Q: What does DFT (PBE) give for ZrO2 in Pca21?
A: The a-axis length is 5.309 angstrom, the lattice constant b is 5.085 angstrom, the c-axis lattice parameter is 5.114 angstrom, the calculated density is 5.928 g cm⁻³ and the average distance from each atom to its closest neighbor is 2.070 angstrom.
As measured, it has a = 5.26, b = 5.068, c = 5.077 Å (diffraction, on the paper's own axes). As measured, ZrO2 (α, monoclinic, P21/c) has a density of 5.68 g/cm³ (293 K).

Q: What does DFT-LDA give for Y<sub>2</sub>Ti<sub>2</sub>O<sub>3</sub>S<sub>3</sub> in No. 115 (under 5 GPa pressure)?
A: The electronic density of states near the Fermi level (within about 0.2 eV) is 0.622 states/eV per atom and the maximum site-projected spin moment is 0.000 Bohr magnetons.